Simulation summary

At the PET-OMAD-S (machine-learned potential) level, Ga₂InAs₂Sb (I4̄m2) (remark: without LO-TO splitting) shows a highest optical phonon frequency at Γ of 232 cm⁻¹.
According to DFT (PBEsol), Cs2GeCl6 (Fm-3m) (remark: without LO-TO splitting) has a highest optical phonon frequency at Γ of 295 cm⁻¹.
According to non-SCC DFTB (tight binding), wurtzite BN ((101̄0) plane strained biaxially by -1%) (remark: without LO-TO splitting) has a highest optical phonon frequency at Γ of 985 cm⁻¹. Measurements on unstrained BN (hexagonal layered (h-BN), P63/mmc) find a highest zone-centre phonon of 1365 cm⁻¹ (powder, Raman spectroscopy).
According to DFT (PBEsol), KZnAs (P6̄m2) (remark: without LO-TO splitting) has a highest optical phonon frequency at Γ of 245 cm⁻¹.
At the DFT (r2SCAN) level, HfMo₃N₄ (P6̄m2) (remark: without LO-TO splitting) shows a highest optical phonon frequency at Γ of 634 cm⁻¹.
According to DFT (PBE), SrWSe₄ (I4₁/a) (remark: without LO-TO splitting) has a highest optical phonon frequency at Γ of 306 cm⁻¹.
At the PET-OMAD-S (machine-learned potential) level, MgCaO2 (R-3m) (remark: without LO-TO splitting) shows a highest optical phonon frequency at Γ of 512 cm⁻¹.
At the DFT (PBEsol) level, Cd₃Se₂Te (P3̄m1) (remark: without LO-TO splitting) shows a highest optical phonon frequency at Γ of 156 cm⁻¹.
At the PET-OMat-S (machine-learned potential) level, In₃P₂As (I4̄m2) (remark: without LO-TO splitting) shows a highest optical phonon frequency at Γ of 302 cm⁻¹.
At the DFT (PBE) level, hexagonal TaB₂ (remark: without LO-TO splitting) shows a highest optical phonon frequency at Γ of 793 cm⁻¹.
According to DFT (PBE), YPO₄ (I4₁/amd) (in the unit cell of YVO₄) (remark: without LO-TO splitting) has a highest optical phonon frequency at Γ of 940 cm⁻¹. As measured, unstrained YPO4 (I41/amd) has a highest zone-centre phonon of 1058 cm⁻¹ (Raman).
At the DFT (r2SCAN) level, NbMo₃ (P4/mmm) (remark: without LO-TO splitting) shows a highest optical phonon frequency at Γ of 271 cm⁻¹.
According to DFT (PBEsol), SrCu₂Si₂ (I4/mmm) (remark: without LO-TO splitting) has a highest optical phonon frequency at Γ of 346 cm⁻¹.
According to MACE-MPA-0 (machine-learned potential), HfZrC₂ (P4/mmm) (remark: without LO-TO splitting) has a highest optical phonon frequency at Γ of 575 cm⁻¹.
According to DFT (r2SCAN), NiAs-type SnCu (pressure: 2 GPa) (remark: without LO-TO splitting) has a highest optical phonon frequency at Γ of 242 cm⁻¹.
According to DFT (LDA), half-Heusler MgCuSb (remark: without LO-TO splitting) has a highest optical phonon frequency at Γ of 224 cm⁻¹.
According to PET-OMAD-S (machine-learned potential), CaGe₂ (P3̄m1) (remark: without LO-TO splitting) has a highest optical phonon frequency at Γ of 231 cm⁻¹.
According to DFT (PBEsol), rock-salt ZrN (Fm-3m) (remark: without LO-TO splitting) has a highest optical phonon frequency at Γ of 501 cm⁻¹.
According to PET-OMAD-S (machine-learned potential), TlGaSe₂ (I4/mcm) (remark: without LO-TO splitting) has a highest optical phonon frequency at Γ of 264 cm⁻¹.
At the DFT (PBEsol) level, L21 TiCu₂In (remark: without LO-TO splitting) shows a highest optical phonon frequency at Γ of 218 cm⁻¹.
At the WC level, wurtzite ZnO (+0.75% [0001] uniaxial strain) (remark: without LO-TO splitting) shows a highest optical phonon frequency at Γ of 547 cm⁻¹. As measured, ZnO (P63mc) has a highest zone-centre phonon of 552 cm⁻¹ (the silent B1 mode, at 10 K, by inelastic neutron scattering, on a single crystal).
According to PET-OMAD-S (machine-learned potential), PdAuSn (I4/mmm) (remark: without LO-TO splitting) has a highest optical phonon frequency at Γ of 166 cm⁻¹.
According to DFT (PBEsol), rock-salt NaBr (remark: without LO-TO splitting) has a highest optical phonon frequency at Γ of 138 cm⁻¹. As measured, NaBr (Fm-3m) has a highest zone-centre phonon of 135 cm⁻¹ (film, far-infrared transmission).
At the DFT (PBEsol) level, PdAgSn2 (P-3m1) (remark: without LO-TO splitting) shows a highest optical phonon frequency at Γ of 193 cm⁻¹.
According to DFT (PBEsol), LaCuSb₂ (P4/nmm) (remark: without LO-TO splitting) has a highest optical phonon frequency at Γ of 179 cm⁻¹.
At the GFN1-xTB (tight binding) level, In₂PAs (R3̄m) (remark: without LO-TO splitting) shows a highest optical phonon frequency at Γ of 284 cm⁻¹.
At the PET-OMat-S (machine-learned potential) level, Mo₃TiN₄ (Pm3̄m) (remark: without LO-TO splitting) shows a highest optical phonon frequency at Γ of 404 cm⁻¹.
At the DFT (PBEsol) level, RuCu₂Al₃ (P4/mmm) (remark: without LO-TO splitting) shows a highest optical phonon frequency at Γ of 398 cm⁻¹.
According to PET-OMat-S (machine-learned potential), In₂ScN₃ (P3̄m1) (remark: without LO-TO splitting) has a highest optical phonon frequency at Γ of 558 cm⁻¹.
According to DFT (PBEsol), HfWN₂ (P6̄m2) (remark: without LO-TO splitting) has a highest optical phonon frequency at Γ of 591 cm⁻¹.
At the DFT (PBEsol) level, wurtzite CdS (P6₃mc) (remark: without LO-TO splitting) shows a highest optical phonon frequency at Γ of 295 cm⁻¹. When CdS (F-43m) is measured, the highest zone-centre phonon is 246 cm⁻¹ (film, 4.1 nm, 100 K, in situ resonant Raman).
At the DFT (PBEsol) level, YPtSb (F-43m) (remark: without LO-TO splitting) shows a highest optical phonon frequency at Γ of 186 cm⁻¹.